Simulation summary

formula	symmetry	case	observed	theory	remark	result
AlFeLa2O6	P4/mmm, No. 123	pressurized to 5 GPa	-	LDA	-	density of states within about 0.2 eV of the Fermi level 0.268 states/eV per atom; spin polarisation near the Fermi level -55.63 %
Pb2HfTiO6	P4/mmm	-	-	PBEsol	-	formation energy -2.50 eV per atom
Hg3CdCl8	P-42m, No. 111	-	-	PBE+D3(BJ)	-	hole mass (harmonic mean over directions) 0.866 m_e
InB7P8	Pmm2	-	-	r2SCAN+D3(BJ)	-	volume 17.6 Å³ per atom
AlBN2	P-4m2, No. 115	-	-	r2SCAN	doubtful	hole mass (harmonic mean over directions) 0.717 m_e
tetragonal TiSrO3	-	under uniaxial strain of +2% in the [001] direction	unstrained TiSrO3 (I4/mcm): a = 5.507, c = 7.796 Å (50 K); unstrained TiSrO3 (cubic, Pm-3m): density 5.1 g/cm³ (298 K)	PBEsol	-	lattice constant a 5.456 Å; lattice constant c 7.965 Å; density 5.139 g/cm³; mean distance to the nearest neighbour 2.087 Å; shortest distance from O to its first shell of neighbours 1.943 Å; longest distance from O to its first shell of neighbours 1.991 Å
Sn3SSe5	P3m1	-	Sn3SSe5 (alloy, P-3m1): optical gap 1.41 eV (300 K, piezoreflectance)	HSE06	-	computed smallest direct gap 1.476 eV
Pt2Se3Te	P-3m1, No. 164	(0001) plane strained biaxially by +2%, remaining dimensions unchanged	-	r2SCAN+D3(BJ)	-	density of states within about 0.4 eV of the Fermi level 0.270 states/eV per atom; energy relative to the unstrained cell 12.42 meV/atom; mean in-plane stress, positive in tension 4.394 GPa
Pd2Lu	I4/mmm, No. 139	-	-	WC	doubtful	mean Fermi velocity 3.946 10⁵ m/s
TiSnSr2O6	Amm2, No. 38	-	-	LDA	-	formation energy -3.09 eV per atom
VTi4CN4	Immm, No. 71	-1.5% (001) biaxial strain	-	LDA	-	density of states within about 0.2 eV of the Fermi level 0.440 states/eV per atom
MgCdZnO3	Cm	at 12 GPa	-	LDA	-	computed smallest direct gap 0.840 eV
Al5Cu4Mn	Imma, No. 74	-	-	PBE	-	volume 13.5 Å³ per atom
marcasite-type RuAs2	Pnnm	-	volume 16.61 Å³/atom (diffraction)	SevenNet-l3i5 (machine-learned potential)	-	volume 17.3 Å³ per atom
Ga8Se5S3	Cm, No. 8	-	-	LDA	-	hole mass (harmonic mean over directions) 0.298 m_e
Y3ScSi6N8O6	Cm	+1% uniaxial strain along [100], other dimensions held	-	PBEsol	-	energy relative to the unstrained cell 1.055 meV/atom; uniaxial stress, positive in tension 3.232 GPa
Ba2SrSi6	P-3m1	+1.5% biaxial strain in the (10-10) plane, other dimensions held	-	PET-OMAD-S (machine-learned potential)	-	energy relative to the unstrained cell 3.809 meV/atom; mean in-plane stress, positive in tension 1.694 GPa
body-centered cubic Ag	-	-	-	revTPSS	-	density of states within about 0.2 eV of the Fermi level 0.279 states/eV per atom; mean Fermi velocity 13.75 10⁵ m/s
CoMgO2	P3m1, No. 156	in the unit cell of MgMnO2	-	PET-OMat-S (machine-learned potential)	-	bulk modulus 91 GPa
NiLa5Sb3O16	P-1, No. 2	-	-	PBE+U	-	formation energy -2.92 eV per atom
InAgSe2	I4_1/amd, No. 141	-	InAgSe2 (I-42d): volume 27.27 Å³/atom (diffraction)	PET-MAD-S 1.6 (machine-learned potential)	-	volume 22.6 Å³ per atom
zinc-blende GaSb	F-43m	-	-	PBE	-	volume 30.0 Å³ per atom
SbNbS4	P-6m2	-	-	PBE+D3(BJ)	-	lattice constant a 3.420 Å; lattice constant c 11.98 Å; density 4.691 g/cm³; mean distance to the nearest neighbour 2.562 Å; shortest distance from Nb to its first shell of neighbours 2.495 Å; longest distance from Nb to its first shell of neighbours 2.495 Å
ZnTe2O5	Pbcn, No. 60	-	-	r2SCAN	-	formation energy -1.21 eV per atom
AlCu2W	Fm-3m, No. 225	-	-	MACE-MPA-0 (machine-learned potential)	-	bulk modulus 199 GPa
Pb3GeSSe7	-	freestanding sheet, in the unit cell of Sn3GeSSe7	-	PBEsol	-	computed band gap 0.00 eV
Zn2SeTe	P3m1, No. 156	-	-	PBEsol	-	longitudinal speed of sound in a polycrystal 4.013 km/s; transverse speed of sound in a polycrystal 2.125 km/s; elastic Debye temperature 241.3 K
ZrSe2	P-3m1, No. 164	-	-	PBE+D3(BJ)	-	lowest optical phonon at the zone centre (negative if imaginary) 108.2 cm⁻¹
CdCu2SiSe4	I-4, No. 82	-	-	PBEsol	-	electron effective mass 0.06 electron masses
Ti2ZrNbO8	Imm2, No. 44	-	-	PBEsol	doubtful: it includes the strain energy of another functional's geometry	formation energy -3.04 eV per atom
Al3Rh	Pm-3m, No. 221	under uniaxial strain of +2% in the [111] direction	-	revTPSS	-	volume 14.3 Å³ per atom
InBNP	P-6m2, No. 187	-	-	PBE+D3(BJ)	-	density 4.134 g/cm³; mean distance to the nearest neighbour 1.972 Å; lattice constant a 3.416 Å; lattice constant c 6.781 Å; mean distance from the In site to its 3 nearest neighbours 1.972 Å